{"formula": "trigonal Nb8Co12GaSiGe2", "sg": "P3m1, No. 156", "xc": "DFT-PBEsol", "computed band gap [eV]": 0.00}
{"formula": "AlB2-type TaB2", "sg": "P6/mmm", "case": "Br substituting for B, 1 in 16", "xc": "DFT-r2SCAN", "mean dopant-site bond length (CN = 3) [angstrom]": 2.519, "relative variation of the volume per atom [%]": 12.34}
{"formula": "tetragonal WO3", "sg": "P4/ncc, No. 130", "case": "W-site Co, 1 in every 8 substituted", "xc": "r2SCAN+rVV10", "net spin magnetization integrated over the cell [μ_B]": 3, "highest spin magnetic moment among all atomic sites [μ_B]": 0.970}
{"formula": "triclinic Ca5Pt2", "sg": "P-1, No. 2", "case": "Ca-site Sc (10-fold site), 1 in every 20 substituted", "xc": "vdW-DF3-opt2", "mean density of states in a window of roughly ±0.4 eV centred on EF [states/eV per atom]": 0.610}
{"formula": "monoclinic Zn4In2AsPN8", "sg": "Pm, No. 6", "xc": "mBEEF", "electron band mass [m₀]": 0.20}
{"formula": "tetragonal Sr4Li3AgTe4F4", "sg": "I-42m, No. 121", "xc": "PET-MAD-S 1.6 (machine-learned potential)", "formation enthalpy [eV atom⁻¹]": -2.49}
{"formula": "tetragonal BaVNiP2", "sg": "I-4m2, No. 119", "case": "(100) face, film thickness 7.7 Å", "xc": "DFT-HSE06", "remark": "doubtful", "electron affinity (EA) [eV]": 3.46}
{"formula": "karrooite (MgTi2O5)", "case": "Mg-site Ge, 1 in every 6 substituted", "xc": "DFT-r2SCAN", "substitutional energy [eV]": 5.36}
{"formula": "monoclinic LiH3NI", "sg": "P21, No. 4", "case": "neutral H vacancy (site 2 of 3), 48 atoms per supercell, pure elements as reference", "xc": "r2SCAN+D3(BJ)", "formation enthalpy [eV]": 2.55}
{"formula": "monoclinic MgZn5SSe5", "sg": "Cm, No. 8", "case": "neutral Se vacancy (site 3 of 5), 36-atom supercell", "xc": "DFT-r2SCAN", "mean outward relaxation of the nearest neighbours around the defect [angstrom]": -0.268, "maximum change in position of a host atom [angstrom]": 0.672}
{"formula": "monoclinic Ca6AuZn5", "sg": "C2/m, No. 12", "case": "Zn-site In (next to 8 Ca), 1 in every 15 substituted", "xc": "vdW-DF-cx", "mean density of states in a window of roughly ±0.4 eV centred on EF [states/eV per atom]": 0.591}
{"formula": "tetragonal LaAgF4", "sg": "P4/mmm, No. 123", "xc": "DFT-PBEsol", "bulk elastic modulus [GPa]": 74}
{"formula": "hexagonal Hf3Rh2PdAl3", "sg": "P-62m, No. 189", "case": "(10-10) face, film thickness 6.2 Å", "xc": "BEEF-vdW", "remark": "doubtful: it includes the strain energy of another functional's geometry", "surface formation energy [J/m2]": 2.14}
{"formula": "monoclinic Ba2Sc2O5", "sg": "C2/c, No. 15", "xc": "DFT-PBEsol", "computed widest DOS gap near the Fermi level EF [eV]": 3.399, "computed highest occupied to lowest unoccupied eigenvalue gap [eV]": 3.399}
{"formula": "NbMoCN", "sg": "P-6m2", "case": "neutral C-on-N antisite, 32-atom cell, from the pure elements", "xc": "DFT-r2SCAN", "formation enthalpy [eV]": 1.53}
{"formula": "V4InC2Sb", "sg": "P-6m2", "case": "(11-20) surface, 4.6 Å film", "xc": "r2SCAN+SOC", "mean density of states in a window of roughly ±0.2 eV centred on EF [states/eV per atom]": 0.602}
{"formula": "trirutile-type NiSb2O6", "case": "(100) face, film thickness 4.7 Å", "xc": "DFT-HSE06", "computed band gap [eV]": 2.77, "lab value": "NiSb2O6 (tetragonal trirutile, P42/mnm): band gap = 3.2 eV (powder, nanostructure, UV-vis absorption)"}
{"formula": "trigonal RbK2Nb3O9", "sg": "P3m1, No. 156", "xc": "DFT-PBEsol", "isotropic aggregate VS [km s⁻¹]": 2.876, "Debye temperature (elastic) [K]": 409.0}
{"formula": "orthorhombic Au4AgCu2", "sg": "Pbam, No. 55", "case": "Au-site Li (12-fold site), 1 in every 16 substituted", "xc": "DFT-PBEsol", "mean density of states in a window of roughly ±0.4 eV centred on EF [states/eV per atom]": 0.304}
{"formula": "monoclinic Mg2V2O7", "sg": "C2/m, No. 12", "case": "neutral O vacancy (4-fold site), 33-atom supercell", "xc": "DFT (LDA)", "net spin magnetization integrated over the cell [μ_B]": 2, "highest spin magnetic moment among all atomic sites [μ_B]": 0.893}
{"formula": "tetragonal PdCuAsO", "sg": "P4/nmm, No. 129", "xc": "DFT-r2SCAN", "lattice parameter a [angstrom]": 3.918, "c-axis length [angstrom]": 8.604, "D_calc [g/cm3]": 6.561, "average distance from each atom to its closest neighbor [angstrom]": 2.226, "minimum interatomic distance [angstrom]": 1.982}
{"formula": "orthorhombic Fr2TlTaO4", "sg": "Imm2, No. 44", "case": "O-site S (5-fold site), S doping level: 3.12%", "xc": "DFT-HSE06", "lattice parameter a [angstrom]": 6.505, "lattice parameter b [angstrom]": 9.321, "c-axis length [angstrom]": 7.201, "mean dopant–nearest-neighbour distance [angstrom]": 2.335, "relative variation of the volume per atom [%]": 2.761}
{"formula": "Co2NiB", "sg": "I-4", "case": "(110) surface, 11.8 Å film", "xc": "DFT-r2SCAN", "remark": "doubtful: the cells may differ in a second way, such as a distortion that only some of them made, so their differences needn't come from the stated change", "mean density of states in a window of roughly ±0.2 eV centred on EF [states/eV per atom]": 0.645, "spin polarization around the Fermi energy [%]": -40.38}
{"formula": "ordered chalcopyrite ZnSnP2", "case": "Zn-site Mo, 1 in every 8 substituted", "xc": "MS2", "computed highest occupied to lowest unoccupied eigenvalue gap [eV]": 0.186}
{"formula": "rhombohedral ordered Cd0.25Hg0.75Se0.75Te0.25", "sg": "R3m, No. 160", "case": "Te-site I, 1 in every 4 substituted", "xc": "DFT-HSE06", "computed highest occupied to lowest unoccupied eigenvalue gap [eV]": 0.000}
{"formula": "monoclinic SrYAu2Zn2", "sg": "C2/m, No. 12", "xc": "DFT-HSE06", "mean density of states in a window of roughly ±0.4 eV centred on EF [states/eV per atom]": 0.552}
{"formula": "cubic Mg6In2N", "sg": "Fm-3m, No. 225", "case": "(111) face, film thickness 10.2 Å", "xc": "DFT-r2SCAN", "average distance from each atom to its closest neighbor [angstrom]": 2.368, "film thickness measured between the outermost atomic centers [angstrom]": 8.081, "minimum interatomic distance [angstrom]": 2.146}
{"formula": "trigonal Hf3Ti3Ge2Si", "sg": "P31m, No. 157", "case": "neutral antisite Hf on the Ti sublattice, 27-atom supercell", "xc": "DFT (LDA)", "mean density of states in a window of roughly ±0.4 eV centred on EF [states/eV per atom]": 0.672}
{"formula": "monoclinic ZrF4", "sg": "P21/c, No. 14", "case": "(001) face, film thickness 15.3 Å", "xc": "WC", "electron affinity (EA) [eV]": 4.82}
{"formula": "Sr2Ag2Ga", "sg": "C2/c", "case": "(100) surface, 20.0 Å film", "xc": "DFT-r2SCAN", "average distance from each atom to its closest neighbor [angstrom]": 2.938, "film thickness measured between the outermost atomic centers [angstrom]": 18.37, "minimum interatomic distance [angstrom]": 2.678}
{"formula": "tetragonal EuCrO4", "sg": "I41/amd, No. 141", "case": "(110) face, film thickness 5.2 Å", "xc": "DFT-PBEsol", "highest spin magnetic moment among all atomic sites [μ_B]": 6.453}
{"formula": "orthorhombic Pb2GeSe4", "sg": "Ama2, No. 40", "xc": "PET-OMAD-S (machine-learned potential)", "bulk elastic modulus [GPa]": 29}